Co-Cu-Al compound Co₂CuAl (P3m1); RPBE; electronic density of states near the Fermi level (within about 0.2 eV): 0.827 states/eV per atom; average Fermi velocity: 2.744 10⁵ m/s; degree of spin polarisation around EF: -55.65 %; largest atomic spin magnetic moment: 1.755 Bohr magnetons
ordered Hf₀.₅Zr₀.₅O₂ (P4̄m2), +0.8% biaxial strain in the (001) plane; GW (G0W0@LDA); calculated electronic band gap: 6.0 eV
BiSbTe₄ (P6̄m2); PET-OMat-S (machine-learned potential) (remark: doubtful: it includes the strain energy of another functional's geometry); ΔEf: 0.1 eV/atom
iron cobalt manganese boride (FeCoMn₂B₄) (Pm); r2SCAN; total magnetic moment per atom: 0.7 Bohr magnetons per atom
Pb2MgSe2Te (P-3m1), +2.4% uniaxial strain along [0001]; PBE; average volume per atom: 29 Å^3/atom
manganese aluminum oxide (MnAlO₃) (P1̄), +2.4% biaxial strain in the (001) plane, other dimensions held; PBE; largest atomic spin magnetic moment: 3.576 Bohr magnetons; strain energy Es: 14.06 meV/atom; average in-plane stress (tensile positive): 9.685 GPa
hafnium titanium vanadium oxide (HfTi₂VO₈) (P2), +1.6% biaxial strain in the (010) plane, other dimensions held; PBEsol; ⟨dNN⟩: 1.893 Å; shortest Ti–neighbor distance in the first coordination shell: 1.873 Å; longest center-to-vertex distance in the Ti coordination polyhedron: 2.139 Å
PtZrSSe₃, 2D sheet, +0.75% biaxial strain in its plane; HSE06@PBE (remark: doubtful); E_vac − E_CBM: 4.6 eV
yttrium chromium boride (Y₂CrB₂) (P4₂/mnm); PBE; largest atomic spin magnetic moment: 0.150 Bohr magnetons
ordered CoGe₀.₄Si₀.₆ (P4/mmm); rev-vdW-DF2; total magnetic moment per atom: 0.3 Bohr magnetons per atom
scandium aluminum gallium nitride (Sc₂AlGaN₄) (Pmmm); PET-OMat-S (machine-learned potential); compression modulus: 200 GPa
platinum mercury phosphide (Pt₅HgP) (P4/mmm), +3.6% biaxial strain in the (001) plane; revTPSS; electronic density of states near the Fermi level (within about 0.2 eV): 0.647 states/eV per atom
Mg3P2 (P-3m1); vdW-DF-C09; ΘD (elastic): 459.6 K
cubic lutetium dihydride, -3% biaxial strain in the (001) plane; PET-OMat-S (machine-learned potential) (remark: without LO-TO splitting); highest phonon wavenumber at q = 0 (without LO–TO splitting): 1237 cm-1 [measured: unstrained LuH2 (Fm-3m): highest zone-centre phonon = 1200 cm⁻¹ (powder, Raman spectroscopy)]
gallium(II) telluride (GaTe), 2D sheet; HSE06+D3(BJ); E_vac − E_CBM: 3.6 eV
Al2PBi (P3m1), +1.6% biaxial strain in the (11-20) plane; PBEsol; strain energy Es: 4.519 meV/atom; average in-plane stress (tensile positive): 1.705 GPa
MnSnO3 (R3c), +1% biaxial strain in the (0001) plane; SevenNet-l3i5 (machine-learned potential); strain energy Es: 2.083 meV/atom; average in-plane stress (tensile positive): 2.706 GPa
AlNbO4 (Imm2), +3% biaxial strain in the (001) plane; PBEsol; strain energy Es: 10.08 meV/atom; average in-plane stress (tensile positive): 3.270 GPa
Cd₂Sn₄S₃Se₃ (P2/m), +2% biaxial strain in the (100) plane; PET-OMAD-S (machine-learned potential); average volume per atom: 24 Å^3/atom
titanium molybdenum nitride (Ti₄MoN₅) (C2/m); PBEsol; average volume per atom: 9 Å^3/atom
platinum palladium cobalt silicide (PtPdCo₂Si₄) (Pm), -1% uniaxial strain along [010]; optB88-vdW; N(EF): 0.260 states/eV per atom
niobium tungsten oxide (Nb₃WO₈) (Immm); PBEsol; average volume per atom: 11 Å^3/atom
cobalt (Co) (Fm3̄m), +0.5% uniaxial strain along [111]; WC; average volume per atom: 10 Å^3/atom [measured: unstrained Co (Fm-3m): volume = 11.13 Å³/atom (diffraction)]
Pt-Ni compound PtNi₃ (R3̄m); WC; total magnetic moment per atom: 0.6 Bohr magnetons per atom [measured: Ni0.75Pt0.25 (alloy): saturation moment per atom = 0.44 μB]
indium gallium aluminum oxide (InGaAl₂O₆) (R3), +1% uniaxial strain along [0001]; HSE06@PBE; calculated electronic band gap: 5.0 eV
TiSi₃O₈ (R3̄m), -2.25% biaxial strain in the (11-20) plane; LDA (remark: doubtful); me*: 3.44 m_e
Ruddlesden-Popper strontium orthostannate (I4/mmm), +1.2% biaxial strain in the (100) plane; rigid-ion Morse (force field); strain energy Es: 3.100 meV/atom; average in-plane stress (tensile positive): 2.686 GPa
alpha-lithium aluminum oxide, -0.5% uniaxial strain along [0001]; PBE; lowest optical phonon frequency at Γ (imaginary shown as negative): 241.7 cm-1; one-third of the trace of the high-frequency dielectric tensor: 3.098
TiSeTe, 2D sheet, on the lattice of HfSeTe; PBEsol (remark: doubtful); electronic density of states near the Fermi level (within about 0.2 eV): 0.286 states/eV per atom
ZnSnO2 (Pm), at 8 GPa; PBEsol+U; calculated electronic band gap: 0.0 eV
cesium copper oxide (CsCuO₂) (Cmcm), +1.5% biaxial strain in the (001) plane; PET-MAD-S 1.6 (machine-learned potential); average volume per atom: 22 Å^3/atom [measured: unstrained CsCuO2 (Cmcm): volume = 21.59 Å³/atom (diffraction)]
In2SbAs (P3m1); RPBE; calculated electronic band gap: 0.0 eV [measured: InAs0.50Sb0.50 (alloy, zinc blende, F-43m): band gap = 0.11 eV (film, 5 K, magneto-infrared transmission)]